Simulation summary

formula & symmetry & method & result & experimental value \\
\hline
chromium gallium carbide MAX phase & - & LDA & heat of formation -0.2 eV/atom & - \\
Cu1 La1 S3 Sr1 & Pnma & HSE06 & calculated electronic band gap 2.0 eV & Cu1 La1 S3 Sr1 (alloy, Pnma): band gap 1.86 eV (diffuse reflectance) \\
Bi3 Sb1 Se6 & P2₁/m & r²SCAN+D4 & bulk elastic modulus 29 GPa & - \\
Pd8RuSe15 & R3 & r²SCAN+rVV10 & density 7.51 g cm⁻³; decomposition energy (negative if stable) 160 meV per atom; cohesion energy 3.65 eV/atom; N(EF) 0.54 per eV per atom & - \\
C5 Ti4 W1 & I4/m & r2SCAN & heat of formation -0.8 eV/atom & - \\
Ga1 Li1 Mg6 & Amm2 & r2SCAN & density 2.21 g cm⁻³; decomposition energy (negative if stable) 51 meV per atom; cohesion energy 1.89 eV/atom; N(EF) 0.32 per eV per atom & - \\
zinc carbodiimide(110) & I-42d & r²SCAN+rVV10 & EA (semi-local DFT) 3.10 eV; semilocal ionisation potential IP = E_vac − EV 6.91 eV & - \\
Rh2 Si2 Y1(103) & I4/mmm & r2SCAN & WF 4.2 eV & - \\